* lead cadmium sulfide Pb2CdS3 (space group I4/mmm): MACE-MPA-0 (machine-learned potential) volume 25.5 Å³/atom
* C6H11Cl3O2 (space group P21/c): r2SCAN+D4 volume 10.1 Å³/atom [expt.: volume = 11.18 Å³/atom (203 K, diffraction)]
* Mn-Al compound Mn2Al (space group I4/mmm), +0.5% (110) biaxial strain: HSE06 volume 11.2 Å³/atom
* Au-Ga compound Au3Ga (space group Immm): PBEsol volume 17.0 Å³/atom
* W-Re-Mo-Sn compound W4ReMo3Sn4 (space group Amm2), -1.5% (100) biaxial strain: r2SCAN volume 18.2 Å³/atom
* rock salt indium phosphide (space group Fm-3m), -0.5% (001) biaxial strain: HSE06 volume 20.4 Å³/atom [expt.: unstrained InP (F-43m): volume = 25.41 Å³/atom (diffraction)]
* Nb (niobium), under uniaxial strain of -3% in the [001] direction: rev-vdW-DF2 volume 17.7 Å³/atom [expt.: unstrained Nb (Im-3m): volume = 18.56 Å³/atom (diffraction)]
* hafnium gallium boride Hf6Ga2B (space group P4/mmm): PBEsol volume 18.8 Å³/atom
* CrPt (space group Pmma): r2SCAN volume 14.5 Å³/atom
* BaCu2SiSe4 (space group I222), under uniaxial strain of +1.6% in the [100] direction: r2SCAN volume 25.6 Å³/atom
* Mg2InSbN4 (space group Pmn21): SevenNet-l3i5+D3(BJ) (machine-learned potential) volume 13.9 Å³/atom
* Sc-Au-Sn compound ScAu2Sn (space group R-3m): PBEsol volume 19.2 Å³/atom
* SrCaSnPbTe4 (space group P2/m), under uniaxial strain of +2% in the [010] direction: PBEsol volume 33.6 Å³/atom
* Ba-Ru-Au compound Ba4RuAu (space group C2/m): PBEsol volume 41.0 Å³/atom
* ordered Ba0.75Sr0.25Po (space group Pm-3m): PBEsol volume 43.0 Å³/atom
* molybdenum indium carbide Mo2In2C (space group P6_3/mmc): r2SCAN volume 16.7 Å³/atom
* Sr4Bi2O (space group I4mm): r2SCAN volume 31.8 Å³/atom
* Tl2NbSCl5 (space group I4mm): HSE06 volume 28.6 Å³/atom
* Pd-In compound Pd3In7 (space group Im-3m), under uniaxial strain of -1.2% in the [001] direction: MACE-MPA-0 (machine-learned potential) volume 22.0 Å³/atom
* tantalum cobalt nickel silicide Ta2Co3NiSi6 (space group R3m), at a pressure of 6 GPa: PBEsol volume 13.3 Å³/atom
* Ta-Mo compound TaMo8 (space group I4/mmm), at a pressure of 3 GPa: EAM (force field) volume 15.7 Å³/atom
* SnGeTe3 (space group P-31m): rev-vdW-DF2 volume 31.6 Å³/atom
* SbGaO3 (space group P4mm): MACE-MPA-0+D3(BJ) (machine-learned potential) volume 12.7 Å³/atom
* α-TeO2 (space group P41212): r2SCAN volume 14.9 Å³/atom [expt.: volume = 14.70 Å³/atom (diffraction)]
* PdTe5 (space group Cmmm): r2SCAN volume 31.1 Å³/atom
* Cu2As2O7 (space group C2/m), +0.8% uniaxial strain along [001]: PET-OMat-S (machine-learned potential) volume 13.3 Å³/atom [expt.: unstrained Cu2As2O7 (C2/c): volume = 12.40 Å³/atom (293 K, diffraction)]
* barium thallium oxide Ba2Tl2O5 (space group Ima2): MACE-MPA-0 (machine-learned potential) volume 19.0 Å³/atom [expt.: Ba2Tl2O5 (Pnma): volume = 18.17 Å³/atom (diffraction)]
* ordered Ga0.875Al0.125Se (space group P3m1): vdW-DF2 volume 28.0 Å³/atom
* ordered BaRu2As1.5P0.5 (space group Amm2): r2SCAN volume 21.1 Å³/atom
* silver zirconium carbide AgZr3C2 (space group P6_3/mmc): PBEsol volume 15.5 Å³/atom
* TiNbSb (space group I4mm): HSEsol+SOC volume 17.9 Å³/atom
* Hf-Nb-Pt compound Hf3Nb3Pt2 (space group Pmm2), under uniaxial strain of -1.5% in the [010] direction: PBEsol volume 17.7 Å³/atom